Calculated properties

GaAl$_{6}$As$_{7}$ (space group R3m) by PBE+D3 (remark: doubtful: it includes the strain energy of another functional's geometry) -> formation energy per atom -0.46 eV atom⁻¹
NiAs-type nickel bismuthide by r2SCAN+rVV10 -> average volume per atom 19.0 Å3/atom
Ge$_{2}$Sb$_{2}$Se$_{5}$ (space group Cm) by HSEsol -> calculated E$_{g}$^dir 0.387 eV
ZnSn5O6, sheet by PBE+D3(BJ)+U (remark: doubtful) -> conduction band minimum below the vacuum level 2.48 eV
RbHgCl$_{3}$ (space group Pm$\bar{3}$m) by PET-MAD-S 1.6 (machine-learned potential) -> average volume per atom 29.6 Å3/atom
SnSi3O8 (space group Fmm2) by rigid-ion Morse (force field) -> average volume per atom 20.3 Å3/atom
thorium diarsenide (space group P4/nmm) by PET-OMat-S (machine-learned potential) -> K$_{0}$ 90 GPa
Sc4CdPb (space group P-6m2), +1% uniaxial strain along [1-100] by PET-MAD-S 1.6 (machine-learned potential) -> average volume per atom 23.2 Å3/atom
WPBr (space group P-6m2) by LDA -> density of states within about 0.2 eV of the Fermi energy 0.801 states/eV per atom
AuCuSn$_{2}$ (space group Pnnm) by PBE -> average volume per atom 21.7 Å3/atom
ordered Sn$_{0.0625}$Ge$_{0.5625}$Si$_{0.375}$ (space group P3m1) by PBE -> calculated E$_{gap}$ 0.00 eV
EuO (space group Fm-3m), +0.5% uniaxial strain along [111] by LDA (remark: doubtful) -> density of states within about 0.2 eV of the Fermi energy 0.755 states/eV per atom, spin polarisation near the Fermi level 82.19 %
ordered Mg$_{0.2}$Zn$_{0.8}$Se (space group R3m) by PBE -> electron band mass 0.11 m_0
HfZrTi2O8 (space group C222) by PBE+U -> calculated E$_{gap}$ 2.32 eV
GeSn$_{2}$N$_{4}$ (space group Pm) by PBE (remark: doubtful) -> hole effective mass (harmonic mean over directions) 2.346 m_0
ordered ZnS$_{0.5}$Te$_{0.5}$ (space group R3m), +2.25% uniaxial strain along [0001] by vdW-DF-cx -> average volume per atom 24.0 Å3/atom
Co9 Ga4 Nd1 (space group I4/mcm) by PBE (remark: 4f levels left out) -> calculated lowest unoccupied minus highest occupied band energy on the Brillouin-zone sampling grid (can exceed the band gap, 0 if smaller than 0.1 eV) 0.00 eV
Ge$_{2}$N$_{2}$O (space group Cmc2$_{1}$), +0.5% biaxial strain in the (001) plane by PBEsol -> hole effective mass (harmonic mean over directions) 1.581 m_0, strain-induced change in total energy 0.373 meV/atom, direction-averaged in-plane stress σ$_{ip}$ (positive for tension) 1.043 GPa
zinc-blende aluminum arsenide (space group F$\bar{4}$3m), +0.75% uniaxial strain along [111] by WC (remark: doubtful: the result may have an error that comes from the set-up or the analysis) -> electron band mass 0.31 m_0 [observed: unstrained AlAs (F-43m): electron mass = 0.34 m_e (300 K, density-of-states, per valley)]
Mo$_{2}$S$_{2}$SeTe, atomically thin sheet by r2SCAN -> calculated E$_{g}$^dir 1.536 eV
SiO2 (space group P6422), +0.8% biaxial strain in the (0001) plane by PBE -> calculated E$_{gap}$ 5.82 eV [observed: unstrained SiO2 (phase not stated): band gap = 9.0 eV (indirect)]
rock-salt strontium sulfide (space group Fm$\bar{3}$m) by GW (G0W0 from PBE) -> calculated E$_{gap}$ 4.00 eV [observed: band gap = 4.1 eV]
Sc$_{3}$Ga$_{2}$AlN$_{6}$ (space group P3m1), +3% biaxial strain in the (0001) plane, other dimensions held by PBE -> strain-induced change in total energy 23.74 meV/atom, direction-averaged in-plane stress σ$_{ip}$ (positive for tension) 9.333 GPa
Sc$_{3}$CoC$_{4}$ (space group Immm), -2% biaxial strain in the (001) plane by PBE -> unit-cell edge length a 3.358 Å, unit-cell parameter b 4.251 Å, lattice parameter c 12.09 Å, D$_{calc}$ 4.653 g/cc, average nearest-neighbour interatomic distance 1.853 Å, minimum first-shell distance around Co 2.049 Å [observed: Sc3CoC4 (orthorhombic high-temperature phase, Immm): a = 3.395, b = 4.373, c = 11.993 Å (powder X-ray diffraction, on the paper's own axes)]
klockmannite copper(II) selenide (space group P6$_{3}$/mmc) by PBE+D3(BJ) -> density of states within about 0.4 eV of the Fermi energy 0.340 states/eV per atom
Ge$_{5}$Si (space group P$\bar{3}$m1), -3% biaxial strain in the (0001) plane by r2SCAN -> out-of-plane strain ε$_{⊥}$ for the (0001) orientation 0.836 %
Mg$_{4}$S$_{2}$SeTe (space group Imma), Imma order with 46% unlike pairs by PET-OMat-S (machine-learned potential) -> formation energy per atom -1.16 eV atom⁻¹
fluorite titanium dioxide (space group Fm$\bar{3}$m) by PBE (remark: doubtful: it includes the strain energy of another functional's geometry) -> ΔE (vs. P21/c phase) 233.8 meV/atom
Hf$_{2}$TiC$_{3}$ (space group I4/mmm) by PET-OMat-S (machine-learned potential) -> polycrystalline shear modulus in the Voigt-Reuss-Hill approximation 164.8 GPa, E$_{VRH}$ 399.8 GPa, elastic tensor component C$_{11}$ 448.3 GPa, elastic tensor component C$_{12}$ 140.2 GPa, elastic tensor component C$_{13}$ 106.7 GPa, elastic tensor component C$_{33}$ 483.3 GPa
ordered HgS$_{0.5}$Se$_{0.5}$ (space group P3m1) by PBEsol -> unit-cell edge length a 4.254 Å, lattice parameter c 6.963 Å, D$_{calc}$ 7.794 g/cc, average nearest-neighbour interatomic distance 2.580 Å, minimum first-shell distance around Hg 2.553 Å, longest center-to-vertex distance in the Hg coordination polyhedron 2.670 Å
ordered Mg$_{0.25}$Zn$_{0.75}$O (space group I$\bar{4}$2m), +0.75% biaxial strain in the (001) plane by rigid-ion Morse (force field) -> average volume per atom 11.8 Å3/atom
HfZrCN (space group R3m) by PBE -> density of states within about 0.2 eV of the Fermi energy 0.234 states/eV per atom, mean Fermi velocity ⟨v$_{F}$⟩ 8.676 10⁵ m/s